PBEsol+DMFT predicts that Mn4CuC2As (space group P-6m2) (on the lattice of Mn4AuC2As) has a largest lasting magnetic moment of any d shell in the paramagnetic regime of 2.479 Bohr magnetons and a largest instantaneous d-shell magnetic moment of 2.929 Bohr magnetons. LDA (VWN) predicts that monoclinic TlGaCl6 (thallium gallium chloride) (space group No. 5) has an effective mass of electrons of 0.71 mₑ. r2SCAN gives trigonal InGaAlSb3 (indium gallium aluminum antimonide) (space group No. 156) a ρ of 5.120 g/cm³, an average nearest-neighbor distance of 2.691 Å, a unit cell dimension a of 4.449 Å, a lattice parameter c of 10.91 Å and an average nearest-neighbor distance at the 4-coordinate Sb site of 2.727 Å. PBEsol predicts that orthorhombic intermetallic CrFeIr2 (space group No. 47) (+2% biaxial strain in the (001) plane) (remark: doubtful) has an average volume per atom of 13.1 Å^3/atom. PET-MAD-S 1.6 (machine-learned potential) gives RbGeCl3 (space group Amm2) (remark: without LO-TO splitting) an ω_max(Γ) of 286 cm^-1. PBEsol gives SnGeSi8 (space group Imm2) (-1% uniaxial strain along [001]) (remark: doubtful: the gap is so narrow that the bands may be crossed or inverted) a calculated Eg (direct) of 0.088 eV. r2SCAN+rVV10 gives monoclinic PtTaF6 (platinum tantalum fluoride) (space group No. 12) (-2.4% biaxial strain in the (100) plane) a calculated band gap Eg of 0.00 eV. HSE06 gives orthorhombic intermetallic Mo4Cu3 (space group No. 69) (+3.6% uniaxial strain along [001], other dimensions held) a near-Fermi-level density of states (DOS, window half-width ≈ 0.2 eV) of 0.581 states/eV per atom. r2SCAN gives orthorhombic TaAlF5 (tantalum aluminum fluoride) (space group No. 71) (remark: doubtful: a missing or small moment may come from starting with too little spin, or none) a near-Fermi-level density of states (DOS, window half-width ≈ 0.2 eV) of 1.211 states/eV per atom. SCAN+rVV10 gives beta-aluminium titanate an effective mass of electrons of 2.57 mₑ. PET-OMAD-S (machine-learned potential) gives hexagonal InPbSb (indium lead antimonide) (space group No. 186) (+3% biaxial strain in the (0001) plane, other dimensions held) a total energy per atom referenced to zero strain of 11.71 meV atom⁻¹ and a ⟨σ∥⟩ (tension positive) of 1.924 GPa. r2SCAN gives Re5Fe3 (space group Cmmm) (remark: without LO-TO splitting) an ω_max(Γ) of 238 cm^-1. LAK predicts that a 2D slab of Sb2SeS2 (+3% biaxial strain in its plane) has a calculated Eg (direct) of 1.352 eV. PET-OMAD-S (machine-learned potential) predicts that Pd3InSnBi (space group R3) (remark: without LO-TO splitting) has an ω_max(Γ) of 194 cm^-1. HSE06 gives orthorhombic MoIrSi (molybdenum iridium silicide) (space group No. 62) (remark: doubtful: it includes the strain energy of another functional's geometry) an enthalpy of formation of -0.59 eV atom⁻¹. r2SCAN predicts that cubic barium aluminum niobate (Ba2AlNbO6) (space group No. 225) (remark: doubtful) has an effective mass of electrons of 1.07 mₑ. PBEsol+DMFT predicts that tetragonal intermetallic FePt2Ni (space group No. 123) (-0.75% biaxial strain in the (001) plane) has a largest lasting magnetic moment of any d shell in the paramagnetic regime of 2.801 Bohr magnetons and a largest instantaneous d-shell magnetic moment of 2.969 Bohr magnetons. PBEsol+DMFT predicts that cubic intermetallic VPb (space group No. 198) has a largest lasting magnetic moment of any d shell in the paramagnetic regime of 1.313 Bohr magnetons, a largest instantaneous d-shell magnetic moment of 2.444 Bohr magnetons and a quasiparticle mass renormalization of 2.384. LDA gives orthorhombic PbH3Br (space group No. 36) an average volume per atom of 17.0 Å^3/atom. r2SCAN gives MgZn3STe3 (space group Amm2) (+1% uniaxial strain along [100]) an orientationally averaged effective hole mass (harmonic average) of 0.351 mₑ, a total energy per atom referenced to zero strain of 0.436 meV atom⁻¹ and a stress along the uniaxial loading direction (positive for tension) of 0.551 GPa. HSE06 predicts that tetragonal intermetallic Ir8Ni (space group No. 139) (+1.5% uniaxial strain along [100]) has a calculated band gap Eg of 0.00 eV. PBEsol predicts that tetragonal intermetallic Zr2CdAl (space group No. 123) (on the lattice of Zr2ZnAl) has a bulk modulus B of 141 GPa. rMS-RPBEl gives hexagonal intermetallic Cu10AlIn (space group No. 189) (+2% biaxial strain in the (0001) plane, other dimensions held) a near-Fermi-level density of states (DOS, window half-width ≈ 0.4 eV) of 0.291 states/eV per atom. PET-OMat-S (machine-learned potential) gives Pd2Pt4Ge3 (space group Amm2) an average volume per atom of 15.8 Å^3/atom. LAK predicts that trigonal GaIn4BN6 (space group No. 143) has an average volume per atom of 13.3 Å^3/atom. PBEsol predicts that orthorhombic MoPSb (space group No. 36) has a near-Fermi-level density of states (DOS, window half-width ≈ 0.2 eV) of 0.220 states/eV per atom. r2SCAN gives orthorhombic PbSnIn2Au8Sb4 (space group No. 65) a unit cell dimension a of 8.069 Å, a b-axis lattice constant of 11.41 Å, a lattice parameter c of 8.131 Å, a ρ of 11.62 g/cm³, an average nearest-neighbor distance of 2.824 Å and a shortest In–neighbor distance in the first coordination shell of 2.778 Å. HSE06 predicts that monoclinic HfIn2Br2I4 (space group No. 12) (+3% biaxial strain in the (100) plane) has a calculated band gap Eg of 2.89 eV. r2SCAN+SOC gives tetragonal LaMnPtGe2 (lanthanum manganese platinum germanide) (space group No. 119) (-2% biaxial strain in the (001) plane) a net magnetization of 0.00 Bohr magnetons per atom. HISS predicts that tetragonal intermetallic CoCuIn (space group No. 107) (at 12 GPa) has an average volume per atom of 12.9 Å^3/atom. In the lab, Ta2Mg4O9 (P-3c1) at ambient pressure shows a volume of 10.82 Å³/atom (diffraction). MACE-MPA-0 (machine-learned potential) predicts that corundum-type Ta2Mg4O9 (space group No. 165) (at 3 GPa) has an average volume per atom of 11.0 Å^3/atom. WC gives tetragonal SnSb3 (tin antimonide) (space group No. 139) (remark: doubtful: it includes the strain energy of another functional's geometry) a ΔE (vs. R-3m phase) of 6.91 meV atom⁻¹.